DFT-PBE gives MgMnZnN3 [Cc, no. 9] a lattice parameter a of 9.705 Å, a lattice constant b of 5.621 Å, a lattice constant c of 5.180 Å, a crystallographic density D_x of 4.387 g/cc, a mean distance to the closest neighbouring atom of 1.865 Å and a conventional unit-cell parameter β of 90.00 degrees.

SevenNet-0 (machine-learned potential) gives CsTlOs4O12 [I-4m2, no. 119] (remark: doubtful) an average volume per atom of 15 A^3/atom.

DFT (LDA) predicts that Laves phase KBi2 (remark: doubtful: the k-mesh, or the interpolation on it, may be too coarse) has an average DOS within approximately ±0.2 eV of the Fermi level of 0.616 states/eV per atom.

GFN1-xTB (tight binding) gives NiSi2 [I4/mmm] (remark: doubtful: it relaxed to a cell whose proportions differ from the given one's by over 8%) an average volume per atom of 15 A^3/atom. In experiments on NiSi2 (Fm-3m), the volume is 13.17 Å³/atom (diffraction).

DFT-PBEsol predicts that Al3P2As [Cc] has a lowest zone-center optical phonon frequency (negative if imaginary) of 85.19 1/cm.

DFT-PBE predicts that TiNiAl2 [I4/mmm] (+3% uniaxial strain along [001]) has a lowest zone-center optical phonon frequency (negative if imaginary) of 140.0 1/cm.

DFT-PBEsol predicts that ScGaZnO4 [R3m, no. 160] (lattice fixed to that of InGaZnO4) has a CBM effective mass of 0.32 m₀.

DFT-PBEsol gives ScLiSn [F-43m, no. 216] an elastic stiffness constant C44 of 38.79 GPa, a VRH Poisson's ratio of 0.249, a v_L (polycrystal) of 4.634 km s⁻¹, a polycrystalline shear wave velocity of 2.679 km s⁻¹ and a Debye temperature derived from elastic moduli of 323.2 K.

MACE-MPA-0 (machine-learned potential) predicts that CoNiGeSi [Pm] (+2% uniaxial strain along [001]) has an E_strained − E_unstrained of 1.545 meV atom⁻¹ and a σ (uniaxial, tension positive) of 2.041 GPa.

PBE0@PBE gives InGa2Al3As6 [Pm, no. 6] a calculated band gap E_g of 2.5 eV.

MACE-MPA-0 (machine-learned potential) gives zincblende ZnSe [F-43m, no. 216] (biaxial ε_∥ = -1.5%, (001) plane) an average volume per atom of 23 A^3/atom. Experimentally, unstrained ZnSe (F-43m) has a volume of 22.76 Å³/atom (diffraction).

PBE+D3(BJ) predicts that Sb2STe2 [R3m, no. 160] (biaxial ε_∥ = +0.75%, (0001) plane) has a calculated E_g^dir of 0.386 eV.

DFT-PBEsol gives GeSi3O8 [P2/m] (+1% uniaxial strain along [100]) a maximum first-shell Si–neighbour separation r_max of 1.820 Å and a mean strain normal to the load axis of -0.289 %.

SCAN gives CaCu3Ru4O12 [Im-3] a net magnetic moment μ of 0.1 μ_B/atom.

DFT (LDA) gives InCuO [Cmme, no. 67] an average volume per atom of 16 A^3/atom.

DFT (LDA) predicts that 1T-HfS2 [P-3m1] has a calculated E_g^dir of 1.540 eV.